MgHg2STe2 (P3m1) | rMGGAC | directional harmonic mean hole mass ⟨1/m_h*⟩⁻¹: 0.249 m_e
Al2GeS (I-42d, No. 122), -0.5% biaxial strain in the (110) plane | GGA-PBEsol (remark: without LO-TO splitting) | highest-frequency Γ mode without LO–TO splitting: 391 cm-1
Ir3Nb2 (Immm, No. 71) | GGA-PBEsol (remark: without LO-TO splitting) | highest-frequency Γ mode without LO–TO splitting: 238 cm-1
AlAuSSe (I212121, No. 24) | PET-MAD-S 1.6 (machine-learned potential) (remark: without LO-TO splitting) | highest-frequency Γ mode without LO–TO splitting: 408 cm-1
Mo3W (Cmmm, No. 65) | EAM (force field) | lowest Γ-point phonon frequency excluding acoustic modes (imaginary reported as negative): 100.2 cm-1
Cu2MgSiTe4 (I-42m, No. 121) | PET-OMAD-S (machine-learned potential) | bulk elastic modulus: 51 GPa
ZnTe (P42/mnm) | SOGGA11 | static relative permittivity: 9; vs measured: ZnTe (F-43m): static permittivity = 10.1
AsGePZn (R3m, No. 160), at 2 GPa | optB86b-vdW | average volume per atom: 21 A^3/atom
La3Rb3S3SeTe2 (Cm, No. 8) | r²SCAN+SOC | average volume per atom: 35 A^3/atom
Hf2TiSe6 (R-3) | r²SCAN+D3(BJ) | lowest Γ-point phonon frequency excluding acoustic modes (imaginary reported as negative): 57.51 cm-1
SnSb4Te7 (P-3m1) | HSE | theoretical lowest direct bandgap: 0.405 eV
CGe2Sn5 (Pmm2, No. 25) | GGA-PBEsol | average DOS within approximately ±0.2 eV of the Fermi level: 0.235 states/eV per atom